1. BeAlB [F$\bar{4}$3m]: r²SCAN reflectance (450 nm) 39 %, reflectance (550 nm) 35 %, reflectance (633 nm) 33 %, reflectance (650 nm) 33 %
2. Ruddlesden–Popper NaSmTiO$_4$ [P4/nmm]: r²SCAN (remark: 4f levels left out) gap slope with pressure 21.6 meV/GPa, calculated gap slope with log volume -2.72 eV, calculated least direct gap slope with log volume -3.64 eV, hydrostatic bulk modulus 126 GPa
3. Rb2ThI4Cl2 [C2/m]: r2SCAN+rVV10 shifted to the HSE06 gap onset of direct absorption at 1 per μm 4.29 eV, calculated onset above band gap 0.23 eV, onset of direct absorption at 10 per μm 4.38 eV, direct absorption at 589 nm 0.00 per μm, efficiency of an ideal solar cell 0.5 μm thick by direct absorption 0.0 %
4. Fe$_2$NbSi [Fm$\bar{3}$m]: r²SCAN nearest neighbours (Fe–Nb) 2.53 Å, nearest neighbours (Fe–Si) 2.53 Å
5. MgCr3(SO4)6 [R3]: r2SCAN+U shifted to the HSE06 gap refractive index at 589 nm (across c) 2.03, refractive index at 589 nm (along c) 1.34
6. TaSbSe4 [C2/m]: r2SCAN+rVV10 elastic constant (C44) 44.4 GPa, elastic constant (C55) 28.5 GPa, elastic constant (C66) 15.5 GPa, elastic constant (C15) -12.3 GPa, elastic constant (C25) -2.3 GPa, elastic constant (C35) -30.0 GPa
7. Fr$_2$VBr$_6$ [I4/mmm]: r2SCAN+U+rVV10 mean Bader charge (Fr) 0.86 e, mean Bader charge (V) 1.76 e, mean Bader charge (Br) -0.58 e
8. C$_6$H$_4$CuN$_6$O$_2$ [P2$_1$/m]: HSE06 calculated least direct gap 3.96 eV
9. Mn$_3$VCl$_8$ [R$\bar{3}$m]: r2SCAN+U+rVV10 electron density of states mass 8.6 m_e, effective density of conduction states at 300 K 6.3e+20 per cm³, distance to the next conduction band of its spin 0.00 eV, hole mass 14 m_e, hole density of states mass 21 m_e, effective density of valence states at 300 K 2.4e+21 per cm³
10. Ca$_4$PtCu [C2/c]: r²SCAN states at the Fermi level per eV per atom of its element (Ca 3d) 0.42, states at the Fermi level per eV per atom of its element (Pt 5d) 0.10, states at the Fermi level per eV per atom of its element (Cu 3d) 0.037
11. NiTi$_2$Te$_4$ [C2/m]: r²SCAN shear modulus 34.9 GPa, Young's modulus 84.0 GPa, Poisson ratio 0.20, density 6.76 g/cm³, hydrostatic bulk modulus 47.0 GPa, universal anisotropy index 0.51
12. Ca2N [R-3m]: r2SCAN+rVV10 shear modulus 16.3 GPa, Young's modulus 42.6 GPa, Poisson ratio 0.31, density 2.20 g/cm³, hydrostatic bulk modulus 34.9 GPa, universal anisotropy index 12 [expt.: bulk modulus 48.9 GPa (powder, synchrotron XRD in a diamond anvil cell without pressure medium)]
13. C$_8$H$_{10}$Ag$_2$N$_6$O$_4$S [C2/c]: r2SCAN+rVV10 elastic constant (C46) 3.8 GPa
14. Y3CoZn2 [Pnma]: r²SCAN volume 21.9 Å³/atom
15. hexagonal Nd(OH)$_3$: r²SCAN quadrupole coupling size (H) 0.315 MHz, highest NQR line (H) 0.237 MHz
16. Ac$_3$NpO$_6$Cl$_3$ [P6$_3$/m]: r²SCAN calculated least direct gap 1.51 eV, calculated band gap with spin-orbit coupling 1.36 eV
17. ScPd$_3$Sn [Cmcm]: r²SCAN mean Bader charge (Sc) 1.64 e, mean Bader charge (Pd) -0.69 e, mean Bader charge (Sn) 0.42 e
18. La$_5$Mg$_4$Zn$_4$ [I4/m]: r²SCAN plasma frequency 2.23 eV, rms Fermi velocity 2.59 ×10⁵ m/s, resistivity times mean free path 28.5 ×10⁻¹⁶ Ω m², lowest plasma frequency 2.15 eV, highest plasma frequency 2.38 eV, resistivity times mean free path along best axis 25.9 ×10⁻¹⁶ Ω m²
19. NaAs4O6At [P6/mmm]: r2SCAN+rVV10 nearest neighbours (As–O) 1.81 Å, nearest neighbours (Na–O) 3.03 Å, nearest neighbours (As–At) 3.65 Å
20. CsLaCdSe$_3$ [Cmcm]: r2SCAN + spin-orbit coupling r2SCAN gap with the coupling 2.51 eV
21. SrGdCuTe$_2$S [Cmcm]: r2SCAN+rVV10 hole mass (along a) 0.21 m_e, hole mass (along b) 0.54 m_e, hole mass (along c) 18 m_e
22. ScNiRuP2 [I-4m2]: r²SCAN unscreened plasma energy of free electrons 3.74 eV, least unscreened plasma energy over polarisations 2.83 eV, lowest plasmon 19.12 eV, sunlight absorbed by an opaque piece 44 %, daylight through a 10 nm film 26 %, width of hyperbolic range 0.00 eV
23. Pb$_2$(SO$_4$)F$_2$ [C2/c]: r²SCAN electron mass (at 7° from a) 0.85 m_e, electron mass (along b) 1.0 m_e, electron mass (at 7° from the normal to the ab plane) 1.4 m_e
24. SrIrPdGaSn [P4/nmm]: r²SCAN plasma frequency 4.25 eV, rms Fermi velocity 5.63 ×10⁵ m/s, resistivity times mean free path 16.6 ×10⁻¹⁶ Ω m², lowest plasma frequency 3.27 eV, highest plasma frequency 4.66 eV, resistivity times mean free path along best axis 14.0 ×10⁻¹⁶ Ω m²